Simulation summary

With r²SCAN+rVV10, we obtain for In2Se3 (Cc) a calculated energy gap of 1.01 eV. As measured, In2Se3 (phase not stated) has a band gap of 1.3 eV (indirect, bulk). With r²SCAN+rVV10, we obtain for ordered Hg₀.₅Cd₀.₅S (R3m, rhombohedral) a calculated energy gap of 0.49 eV. Calculations on α′-Ag₃In with r2SCAN yield a calculated energy gap of 0.00 eV. With r²SCAN+U, we obtain for 6H-Ba₃CoSb₂O₉ a calculated energy gap of 2.85 eV. With r2SCAN, we obtain for Y₂VO₄(AsO₄) (I4̄m2, tetragonal) a calculated energy gap of 3.84 eV. With r2SCAN, we obtain for Li₇SbO₆ (R3, rhombohedral) a calculated energy gap of 4.57 eV. With r²SCAN+rVV10, we obtain for CrPSe₄ (C2/m, monoclinic) a calculated energy gap of 0.64 eV. Calculations on Ag5PS4Cl2 (Amm2) with r2SCAN yield a calculated energy gap of 1.83 eV. Measurements on Ag5PS4Cl2 (Amm2) find a band gap of 2.71 eV (powder, UV-vis-NIR diffuse reflectance). With r2SCAN, we obtain for Ba₃(BO₃)(PO₄) (P6₃mc, hexagonal) a calculated energy gap of 3.87 eV. With r²SCAN+U, we obtain for Sr₄Fe₃MoO₁₂ (P4/mmm, tetragonal) a calculated energy gap of 0.31 eV. With r2SCAN, we obtain for silicon dioxide (SiO₂) (C222₁, orthorhombic) a calculated energy gap of 6.33 eV. Experiment gives SiO2 (phase not stated) a band gap of 8.8 eV. With r2SCAN, we obtain for AgAlS2 (Pna21) a calculated energy gap of 2.67 eV. When AgAlS2 (chalcopyrite, I-42d) is measured, the band gap is 3.13 eV. Calculations on LiUO₂(PO₄)·4H₂O (P4/n, tetragonal) with r²SCAN+rVV10 yield a calculated energy gap of 2.89 eV. Calculations on CrTiTaO₆ (P4₂nm, tetragonal) with r²SCAN+U yield a calculated energy gap of 2.28 eV. Calculations on Pb₆Se₅ (C2/m, monoclinic) with r²SCAN+rVV10 yield a calculated energy gap of 0.00 eV. With r2SCAN, we obtain for CdBeSe2 (I-42d) a calculated energy gap of 2.33 eV.